* IrO2 (P42/mnm): DFT (r2SCAN) lattice constant a 4.487 Å, lattice constant c 3.162 Å, density 11.70 g/cm³, mean distance to the nearest neighbour 1.959 Å, shortest distance from Ir to its first shell of neighbours 1.959 Å, longest distance from Ir to its first shell of neighbours 1.994 Å; vs observed: a = 4.517, c = 3.159 Å (powder, from Ir-Ir distances fitted to Ir L3-edge EXAFS), density 11.66 g/cm³ (tetragonal)
* Mn$_{3}$Rh (Pm-3m): DFT (r2SCAN) (remark: doubtful: a missing or small moment may come from starting with too little spin, or none) lattice constant a 3.565 Å, density 9.814 g/cm³, mean distance to the nearest neighbour 2.521 Å
* Ti$_{5}$Pd (Cmmm): DFT (r2SCAN) lattice constant a 4.409 Å, lattice constant b 13.82 Å, lattice constant c 3.242 Å, density 5.811 g/cm³, mean distance to the nearest neighbour 2.730 Å, shortest distance from Pd to its first shell of neighbours 2.715 Å
* Mg$_{5}$NbO$_{6}$ (C2/m): DFT (r2SCAN) lattice constant a 5.255 Å, lattice constant b 9.086 Å, lattice constant c 5.230 Å, density 4.387 g/cm³, mean distance to the nearest neighbour 2.075 Å, β of the conventional cell 109.8 °
* Ti$_{2}$Mo$_{2}$C$_{3}$ (C2/m), biaxially strained by +1.5% in the (001) plane: DFT (r2SCAN) lattice constant a 10.21 Å, lattice constant b 3.092 Å, lattice constant c 5.241 Å, density 6.635 g/cm³, mean distance to the nearest neighbour 2.095 Å, shortest distance from Mo to its first shell of neighbours 2.100 Å
* HfAu$_{4}$Zn$_{3}$ (P4/mmm): DFT (r2SCAN) (remark: doubtful) lattice constant a 4.469 Å, lattice constant c 6.685 Å, mean distance from the Hf site to its 8 nearest neighbours 2.833 Å
* Hf$_{6}$PtAl$_{2}$ (P-62m): DFT (r2SCAN) lattice constant a 7.917 Å, lattice constant c 3.338 Å, density 12.10 g/cm³, mean distance to the nearest neighbour 2.830 Å, shortest distance from Hf to its first shell of neighbours 2.694 Å, longest distance from Hf to its first shell of neighbours 3.338 Å; vs observed: a = 7.905, c = 3.344 Å (polycrystal, X-ray powder diffraction)
* MoAlB$_{4}$ (P6/mmm), uniaxial strain ∥ [1-100]: -2.4%: DFT-PBEsol lattice constant a 2.920 Å, lattice constant c 6.727 Å, density 5.471 g/cm³, mean distance to the nearest neighbour 1.915 Å, shortest distance from B to its first shell of neighbours 1.689 Å, longest distance from B to its first shell of neighbours 1.704 Å